Simulation summary

[r2SCAN+rVV10] WTaSe₂Te₂ (space group P3m1), (0001)-plane biaxial strain: -0.5%: V/N = 23.8 A^3/atom
[optB88-vdW] Rb2NbSeCl5 (space group I4mm), at 4 GPa: V/N = 24.7 A^3/atom
[r2SCAN+D3(BJ)] KCuO (space group I4/mmm), -1.5% biaxial strain in the (001) plane: V/N = 18.6 A^3/atom [measured: unstrained KCuO (I4/mmm): volume 19.82 Å³/atom (diffraction)]
[GGA-PBEsol] ordered NaInS₁.₅Te₀.₅ (space group C2): V/N = 28.4 A^3/atom
[PET-OMAD-S (machine-learned potential)] LaAg2Al2 (space group I4/mmm), at 1.5 GPa (remark: doubtful: it relaxed to a cell whose proportions differ from the given one's by over 8%): V/N = 20.3 A^3/atom
[PET-OMAD-S (machine-learned potential)] cesium dichloroiodide (space group P6₃/mmc): V/N = 50.9 A^3/atom [measured: CsICl2 (R-3m): volume 35.27 Å³/atom (diffraction)]
[DFT-LDA] BiIn₂LaTe₄ (space group P2/m), (001)-plane biaxial strain: +1.2%: V/N = 33.4 A^3/atom
[HSE] KCuI2 (space group I-42d): V/N = 37.3 A^3/atom